Calculated properties

According to r2SCAN, NiAs-type PtSb in P63/mmc has a softest optical mode frequency at q = 0 (negative if unstable) of 50.42 cm⁻¹.

In the lab, GeO2 (P42/mnm) at ambient pressure shows a C11 of 337.2 GPa (single crystal, ultrasonics), a C12 of 188.2 GPa (single crystal, ultrasonics) and a C33 of 599.4 GPa (single crystal, ultrasonics). In the lab, GeO2 (rutile structure, P42/mnm) at ambient pressure shows a C13 of 187.4 GPa (298 K). According to BLYP+D3, rutile germanium(IV) oxide (at 8 GPa) has a mh* (harmonic average over directions) of 1.341 m0, a single-crystal elastic constant C11 of 187.7 GPa, a single-crystal elastic constant C12 of 302.2 GPa, a single-crystal elastic constant C13 of 165.1 GPa and a single-crystal elastic constant C33 of 507.8 GPa.

At the PBE level, L11 PtPd (-1% biaxial strain in the (0001) plane) shows a density of states within about 0.2 eV of the Fermi energy of 1.917 states/eV per atom, a mean carrier speed at the Fermi energy of 3.341 10⁵ m/s, an energy difference ΔE with respect to the unstrained lattice of 3.285 meV per atom and a ⟨σ∥⟩ (tension positive) of -3.647 GPa.

At the PBEsol level, Zr3Mo3GaSn in R3 (+0.75% uniaxial strain along [1-100]) shows an average volume per atom of 18.0 Å³ per atom.

According to PBE, tetragonal CaRuO2Se in P4/mmm, #123 (on the lattice of CaRuO2S) (remark: doubtful) has a total magnetic moment per atom of 0.09 μ_B/atom.

According to HSE06@PBE, lithium niobite (LiNbO2) (+1% biaxial strain in the (0001) plane, other dimensions held) has a theoretical band gap of 2.30 eV.

According to PET-MAD-S 1.6 (machine-learned potential), orthorhombic Te2MoS9 in Cmmm, #65 (remark: without LO-TO splitting) has a top zone-centre optical mode of 423 cm⁻¹.

At the PBE level, hexagonal AuAg2Sb in P-6m2, #187 shows a density of states within about 0.2 eV of the Fermi energy of 0.347 states/eV per atom.